Calculated properties

Ge₂Lu₆PtSi₇ [#6] by DFT-r2SCAN => cell volume per atom 19.2 A^3/atom
Na₂O₃Zn₂ [#96] by DFT-r2SCAN => cell volume per atom 12.7 A^3/atom; vs measured: Na2O3Zn2 (P21/c): volume 12.91 Å³/atom (diffraction)
CdZn3CrON4 [P1] by r2SCAN+rVV10 => cell volume per atom 11.9 A^3/atom
Ba₁₆Hf₈S₃₅ [#5] by r2SCAN+rVV10 => cell volume per atom 27.1 A^3/atom
AlO₈V₄ [#160] by r2SCAN+U => cell volume per atom 10.7 A^3/atom
Cl₈Co₁₂HgO₄₁Si₁₆ [#8] by r2SCAN+U+rVV10 => cell volume per atom 13.3 A^3/atom
B₂O₅Th [#30] by DFT-HSE06 => cell volume per atom 8.9 A^3/atom; vs measured: B2O5Th (C2/c): volume 12.59 Å³/atom (diffraction)
Fe₇Pd₆ [#55] by DFT-r2SCAN => cell volume per atom 13.5 A^3/atom
Cd₁₈N₁₉Zr₃₆ [#156] by DFT-PBEsol => cell volume per atom 16.9 A^3/atom
Co4Zn3Ga7 [P63/mmc] by r2SCAN+rVV10 => cell volume per atom 13.4 A^3/atom
CsHf12Sb6P6Te3 [P31m] by r2SCAN+rVV10 => cell volume per atom 25.3 A^3/atom
IrLa₄Ni₃ [#166] by DFT-r2SCAN => cell volume per atom 27.1 A^3/atom
SiTaZr₂ [#86] by DFT-r2SCAN => cell volume per atom 19.2 A^3/atom
cubic pyrochlore Ge₂O₇Y₂ by DFT-r2SCAN => cell volume per atom 11.1 A^3/atom; vs measured: Ge2O7Y2 (P41212): volume 13.02 Å³/atom (diffraction)
IrMo₂Nb₃Te₈ [#1] by r2SCAN+rVV10 => cell volume per atom 26.3 A^3/atom
As₄Cs₃NbZr [#19] by DFT-r2SCAN => cell volume per atom 39.8 A^3/atom
Lu3Pd4 [I4/mmm] by r2SCAN+rVV10 => cell volume per atom 18.8 A^3/atom
Ag₁₁As₃GaGdSe₁₆ [#8] by DFT-r2SCAN => cell volume per atom 25.8 A^3/atom
Al28SiC20 [R3] by DFT-r2SCAN => cell volume per atom 11.9 A^3/atom
Al₃Au₃Co₂ [#123] by DFT-r2SCAN => cell volume per atom 14.1 A^3/atom
CuNiO₄V [#74] by r2SCAN+U => cell volume per atom 10.3 A^3/atom
Fe₅O₉Zn [#14] by r2SCAN+U => cell volume per atom 10.1 A^3/atom
Al₂NbZr₃ [#164] by DFT-r2SCAN => cell volume per atom 19.7 A^3/atom
Au₉Hf [#12] by DFT-r2SCAN => cell volume per atom 17.8 A^3/atom